Computed values

Ca<sub>2</sub>AlNbO<sub>6</sub> [No. 12] was studied in hybrid DFT (HSE06), where its calculated smallest direct gap equals 4.986 eV. Within GFN1-xTB (tight binding), hexagonal close-packed Ti (-0.5% (11-20) biaxial strain) is found to have a volume of 18.2 Å³/atom. Measurements on unstrained Ti (P63/mmc) find a volume of 17.64 Å³/atom (diffraction). Within PET-OMat-S (machine-learned potential), BaPdBN [No. 129] (remark: without LO-TO splitting) is found to have a highest zone-center phonon frequency of 1291 cm-1. TaP [No. 109] (uniaxial [110] strain of +1.6%) was studied in LAK, where its calculated band gap equals 0.00 eV. Experimentally, unstrained TaP (I41md) has a band gap of 0 eV (metallic, no gap). Within DFT (PBEsol), Sr<sub>4</sub>ZnO<sub>5</sub> [No. 87] is found to have a mean electron effective mass of 0.35 m_e. Within hybrid DFT (HSE06), NaBiHf<sub>2</sub>O<sub>6</sub> [No. 12] (at the lattice parameters of NaBiTi<sub>2</sub>O<sub>6</sub>) (remark: doubtful) is found to have a hole mass (harmonic mean over directions) of 2.087 m_e. ZrCr<sub>2</sub>Pd<sub>9</sub> [No. 123] was studied in DFT (PBEsol), where its density of states within about 0.4 eV of the Fermi level equals 0.929 states/eV per atom, its spin polarisation near the Fermi level equals 48.70 % and its largest spin moment on one atom equals 2.874 μB. Within WC, Lu<sub>2</sub>BiO<sub>2</sub> [No. 139] is found to have a density of states within about 0.2 eV of the Fermi level of 0.114 states/eV per atom. Fe<sub>5</sub>CoNi [No. 8] was studied in DFT (PBEsol), where its density of states within about 0.2 eV of the Fermi level equals 0.910 states/eV per atom, its spin polarisation near the Fermi level equals -48.46 % and its largest spin moment on one atom equals 2.567 μB. ZrTi<sub>2</sub>VC<sub>4</sub> [No. 12] (-1.2% (001) biaxial strain) was studied in AM05, where its calculated band gap equals 0.00 eV. Within MVS, PdGeS<sub>3</sub> [No. 12] is found to have an onset of strong absorption (10 per μm) of 2.078 eV, a reflectance at 589 nm of 30.35 %, a refractive index at 589 nm of 3.369, an extinction coefficient at 589 nm of 0.508, a refractive index at 193 nm of 2.359 and an extinction coefficient at 193 nm of 1.411. Within DFT (r2SCAN), Fe<sub>6</sub>Al<sub>5</sub>Ga<sub>3</sub> [No. 6] (remark: doubtful) is found to have a formation energy of -0.10 eV/atom.